Experimentally, Fe0.333Co0.333Ni0.333 (alloy, Fm-3m) has a saturation moment per atom of 1.702 μB (5 K, SQUID magnetometry).
Task: estimate the DFT-PBE result for trigonal FeCoNi (P3m1).
Answer: net moment 1.58 μB/atom

Q: What does PBE+D3(BJ) give for a sheet of Ce2TeI2 (two layers, parallel, I over Te)?
A: The net moment is 0.47 μB/atom.

Q: What does DFT-PBEsol give for tetragonal CuNiMnIn (P4/nmm) (1/1 SL)?
A: The net moment is 0.96 μB/atom.

Q: What does PBE+D3(BJ) give for a freestanding sheet of VAsBr (parallel bilayer, As-on-Br stacking)?
A: The net moment is 0.26 μB/atom.

Task: estimate the DFT-PBEsol result for tetragonal Co2NiIrAl4 (P4/mmm) (1/1 SL) (remark: doubtful).
Answer: net moment 0.01 μB/atom

Task: estimate the AM05 result for trigonal Cd2MnNiS4 (P3m1) (2/2 SL).
Answer: net moment 0.78 μB/atom

Task: estimate the DFT (LDA) result for Sc2TaNbRu2Fe2 (P4mm) (1 + 1 superlattice).
Answer: net moment 0.00 μB/atom

Task: estimate the PW91 result for monoclinic CoPdNi2 (P2/m).
Answer: net moment 0.85 μB/atom

Q: What does vdW-DF2 give for orthorhombic CoPtPdNi (Pmmm)?
A: The net moment is 0.83 μB/atom.

Q: What does DFT-r2SCAN give for hexagonal TiAu (P-6m2) (1/1 SL)?
A: The net moment is 0.50 μB/atom.

Task: estimate the DFT (LDA) result for FePdPt2 (P4/mmm).
Answer: net moment 1.04 μB/atom

Task: estimate the LDA (VWN) result for monoclinic Mn2Fe2Pt2CoNi (Pm) (1/1 SL).
Answer: net moment 1.58 μB/atom